DFT results

Compound; Symmetry; System; Functional; Remark; Result; measured
InAlNSb; Cm, no. 8; biaxially strained by -2% in the (010) plane; DFT-PBEsol; -; "longest distance from Al to its first shell of neighbours 1.911 Å; strain normal to the (010) plane 1.420 %"; -
Mg2Zn3O5; R3m; -; DFT-PBE; -; volume 12.3 Å³/atom; -
Pb2Sn2S3Se; Cm; -; HSE06@PBE; doubtful: the step to a band edge, which was taken from another method's bands, may not hold here; computed band gap 0.00 eV; -
MnIr3; Cmcm, no. 63; biaxially strained by +2% in the (001) plane; DFT-PBE; -; "density of states within about 0.4 eV of the Fermi level 0.956 states/eV per atom; largest spin moment on one atom 2.473 μB"; -
HfTi5C3N3; Pm, no. 6; shear strain of +3% between the [001] and [010] directions; DFT-PBE; -; "density of states within about 0.4 eV of the Fermi level 0.319 states/eV per atom; energy relative to the unstrained cell 5.565 meV/atom; shear stress 5.766 GPa"; -
Pd3Fe; C2/m, no. 12; cell parameters taken from Ni3Fe; DFT (LDA); -; net magnetic moment 0.87 μB/atom; unstrained Pd3Fe (Cu3Au type, Pm-3m): saturation moment per atom = 1 μB (approximate value)
WMo3Se3Te5; P3m1, no. 156; -; rev-vdW-DF2; -; computed band gap 0.52 eV; -
InGaSb2; P3m1, no. 156; ε_biax = +2% in the (0001) plane, all other strains zero; DFT-PBEsol; -; lowest optical phonon at the zone centre (negative if imaginary) 33.65 cm⁻¹; -
MoVSe4; P-6m2, no. 187; biaxially strained by -0.75% in the (0001) plane; DFT (LDA); -; net magnetic moment 0.12 μB/atom; -
Hf3Ti3N4O6; Cm, no. 8; biaxially strained by +1.2% in the (001) plane; DFT-PBEsol; -; mean electron effective mass 1.08 m_e; -
YGa2; P6/mmm, no. 191; +3% strain applied along the [0001] axis; DFT (LDA); -; lowest optical phonon at the zone centre (negative if imaginary) -39.97 cm⁻¹; -
InGaSe2; P-6m2, no. 187; -; PBE+D3; -; volume 27.5 Å³/atom; -
montroydite (HgO); -; -; PBE+D3(BJ); -; formation energy -0.33 eV/atom; formation enthalpy = -21.7 kcal/mol (montroydite, red form)
HfTiSi4; Amm2, no. 38; +1% strain applied along the [001] axis; SevenNet-0 (machine-learned potential); -; volume 15.6 Å³/atom; -
CoPd3Ge2Si2; Pm; at 3 GPa; DFT-r2SCAN; -; density of states within about 0.2 eV of the Fermi level 0.275 states/eV per atom; -
GaCl2; Pnna, no. 52; biaxially strained by +1.5% in the (001) plane; DFT-PBE; doubtful; hole mass (harmonic mean over directions) 2.113 m_e; -
PbCd4Se5; Imm2, no. 44; biaxially strained by +1.5% in the (010) plane; HSE06@PBE; -; computed smallest direct gap 1.869 eV; -
face-centered cubic Pd; -; -; DFT (LDA); -; "density of states within about 0.2 eV of the Fermi level 2.064 states/eV per atom; mean Fermi velocity 2.989 10⁵ m/s; shear modulus (Hill average) 54.33 GPa; Young's modulus (Hill average) 151.2 GPa; elastic constant C11 271.2 GPa; elastic constant C12 213.4 GPa"; shear modulus = 44 GPa (ultrasonic pulse-echo overlap), Young's modulus = 117 GPa (fcc), C11 = 227.1 GPa (fcc, 298 K), C12 = 176 GPa (single crystal, 300 K)
In2GaAlS6; P-6m2; -; HSE06@PBE; -; computed band gap 1.30 eV; -
YbTlSSe; R3m; -; DFT-r2SCAN; -; "density of states within about 0.2 eV of the Fermi level 0.629 states/eV per atom; mean Fermi velocity 2.762 10⁵ m/s"; -
WSSe; -; nanosheet, biaxial in-plane strain ε = +3%; AM05; -; "energy relative to the unstrained cell 26.27 meV/atom; mean in-plane stress, positive in tension 4.411 N/m"; -
rock-salt TiN; Fm-3m; -2.4% uniaxial strain along [111]; DFT-PBE; -; volume 9.5 Å³/atom; unstrained TiN (Fm-3m): volume = 9.51 Å³/atom (diffraction)
In6S7; P2_1/m, no. 11; external pressure of 6 GPa; revPBE+D3(BJ); -; volume 20.4 Å³/atom; In6S7 (P21/m) at ambient pressure: volume = 22.86 Å³/atom (diffraction)
cubic perovskite BaGeO3; -; external pressure of 8 GPa; DFT (LDA); doubtful: the gap is so narrow that the bands may be crossed or inverted; computed smallest direct gap 0.219 eV; -